r²SCAN+rVV10 gives W2Ti2STe7 in P3m1 a N(E) within ~0.4 eV of EF of 0.328 states/eV per atom.
rMS-RPBEl gives Fe2Ru9Cu in P4/mmm a magnetic moment of 0.11 μ_B/atom.
GGA-PBEsol gives Cr2FeGaN in P4/mmm, No. 123 a magnetic moment of 0.28 μ_B/atom.
HISS gives C10H10Cl4N2Pt in C2/m a theoretical band gap of 2.57 eV.
HSE predicts that Al2AsGa3P4 in R3m, No. 160 (under biaxial strain of +0.5% in the (0001) plane) has a cell parameter a of 3.913 angstrom, a c-axis length of 47.60 angstrom, a D_calc of 3.646 g/cc, a mean NN distance of 2.376 angstrom, a distance from gallium to the closest atom in its first coordination shell of 2.369 angstrom and a longest center-to-vertex distance in the Ga coordination polyhedron of 2.454 angstrom.
GGA-PBEsol gives Ge2S2SnTe in I4/mmm, No. 139 a mean atomic volume of 23.8 Å³/atom.
HSE06+D3 predicts that carbon tetrafluoride phase II (under biaxial strain of +1.5% in the (001) plane) has a theoretical band gap of 11.76 eV.
HSE06+D3 predicts that CH2ClI in Pna2_1, No. 33 has a cell parameter a of 8.385 angstrom, a lattice parameter b of 4.729 angstrom, a c-axis length of 21.39 angstrom, a D_calc of 2.763 g/cc and a mean NN distance of 1.429 angstrom. Experiment gives it a = 7.967, b = 4.87, c = 21.351 Å (180 K, diffraction, on the paper's own axes).
PET-OMat-S (machine-learned potential) predicts that L10 CoPt (under biaxial strain of -1.5% in the (001) plane) has a strain energy of 5.926 meV/atom and an average in-plane stress (tensile positive) of -4.800 GPa.
r²SCAN gives CuHf6Mo in Pmmm, No. 47 (lattice fixed to that of Ti6MoCu) a bulk modulus of 242 GPa.
HISS gives NiPtRuSi3 in Pm, No. 6 a N(E) within ~0.4 eV of EF of 0.131 states/eV per atom.
r²SCAN gives Cr4Ru in I4/m, No. 87 (under biaxial strain of -3% in the (100) plane) a N(E) within ~0.2 eV of EF of 1.038 states/eV per atom, a strain energy of 32.21 meV/atom and an average in-plane stress (tensile positive) of -15.28 GPa.
r²SCAN predicts that tetrataenite (FeNi) (+1.5% [110] uniaxial strain) has a lowest ω_opt(Γ) (< 0 if imaginary) of 206.7 1/cm.
GW (G0W0 from r²SCAN) gives ordered NaSe0.5S0.5 in P6_3mc, No. 186 a theoretical band gap of 2.76 eV.
GGA-PBEsol gives GeInP in P6_3mc, No. 186 (under biaxial strain of -1.5% in the (11-20) plane) a N(E) within ~0.2 eV of EF of 0.412 states/eV per atom and an average in-plane stress (tensile positive) of -0.774 GPa.
vdW-DF2 predicts that HfSbS4 in C2/m has a N(E) within ~0.2 eV of EF of 0.380 states/eV per atom.
WC gives CN2Zr3 in P-3m1, No. 164 a theoretical band gap of 0.00 eV.
HSE gives Ru4SnZn3 in I4/mmm, No. 139 a theoretical band gap of 0.00 eV.
HSE gives CrN5Nb3Ru in Imm2, No. 44 a magnetic moment of 0.32 μ_B/atom.
PET-OMat-S+D3(BJ) (machine-learned potential) predicts that Kr in Fm-3m has a bulk modulus of 4 GPa. Experiment gives Kr (fcc, Fm-3m) a bulk modulus of 3.5 GPa.
DFT-LDA predicts that Pb4S3Se2Sn in I4/mmm, No. 139 has a theoretical band gap of 0.00 eV.
SevenNet-l3i5 (machine-learned potential) predicts that Pb6S5Se in C2/m, No. 12 has a bulk modulus of 51 GPa.
GGA-PBEsol predicts that Ag3Ba4Rh in R-3m, No. 166 has a lowest ω_opt(Γ) (< 0 if imaginary) of 35.81 1/cm.
MACE-MPA-0 (machine-learned potential) predicts that Co3YZr2 in P4/mmm, No. 123 has a bulk modulus of 111 GPa.